At the WC level, a neutral Al-on-Sb antisite defect (Al_Sb) (site 2 of 2) in Al5P3Sb2 in R3m (40-atom cell) (remark: doubtful) shows a total spin moment ms of the cell of 0.000 μ_B.

According to PBE+D4, a 2D sheet of BiSbSeTe2 in C2/m (1 layer) has an E_f of -0.17 eV per atom.

According to PET-MAD-S 1.6 (machine-learned potential), a Si-for-P substitution (Si_P) (site 2 of 2) in Al2PSb in Ima2 (1 in 8) has a substitution energy E_sub of 1.77 eV.

At the MACE-MPA-0 (machine-learned potential) level, a Bi-for-Hf substitution (Bi_Hf) (8-fold site) in Hf3TiO8 in Fmm2 (1 in 6) shows a substitution energy E_sub of 8.08 eV.

According to DFT (LDA), GaAl2AsSb2 in P3m1 (remark: doubtful: it includes the strain energy of another functional's geometry) has an E_f of -0.20 eV per atom.

According to DFT (PBEsol), a (100) slab of LaSi2NbO8 in I-4m2 (10.3 Å film) has an ionisation energy of 6.97 eV.

At the DFT (PBE) level, ZnSiN2 in P3m1 shows a shear modulus (VRH average) of 91.84 GPa, a polycrystalline Young's modulus (Hill) of 232.8 GPa, a stiffness matrix element C11 of 301.1 GPa, a stiffness matrix element C12 of 113.0 GPa, a stiffness matrix element C13 of 76.71 GPa and a stiffness matrix element C33 of 365.3 GPa.

According to rSCAN, a neutral vacancy (Va_Si) in c-Si (54-atom cell) has a computed gap between the highest occupied and lowest unoccupied levels of 0.000 eV.

According to DFT (PBE), the (100) surface of In2GaAl2Sb5 in Imm2 (6.8 Å film) has an ionisation energy of 4.77 eV.

According to DFT (PBE), a neutral Si vacancy (site 7 of 7) in Si7C3 in Cm (30-atom cell) has an electronic DOS in a window of about ±0.4 eV centered on the Fermi energy of 0.190 states/eV per atom.

According to DFT (r2SCAN), a F-for-O substitution (F_O) in a sheet of CdH2O2 (1 in 14) (remark: doubtful) has a work function of 1.91 eV.

According to DFT (r2SCAN), Sn3PbTe4 in Pm-3m has a cell parameter a of 6.413 Å.

At the PBE+D3 level, a neutral vacant P site (Va_P) (site 2 of 3) in Al6P5As in Pmm2 (24-atom cell) (remark: doubtful: the moment doesn't fit the electron count, so bands are partly filled on this k-mesh) shows a total spin moment ms of the cell of 0.889 μ_B and a maximum site-projected spin moment of 0.289 μ_B.

According to PET-OMat-S (machine-learned potential), Nb4N5 in I4/m has a V/N of 11.5 Å³ per atom. Measurements on it find a volume of 11.28 Å³/atom (diffraction).

At the DFT (LDA) level, a Sb-for-Te substitution (Sb_Te) (next to 3 Re) in ReMoS2Te2 in P3m1 (1 in 8) shows an electronic DOS in a window of about ±0.4 eV centered on the Fermi energy of 0.317 states/eV per atom.

According to DFT (PBE), a neutral N interstitial (N_i) in rock-salt HfC in Fm-3m (32-atom cell, from the pure elements) has a formation energy of 3.35 eV.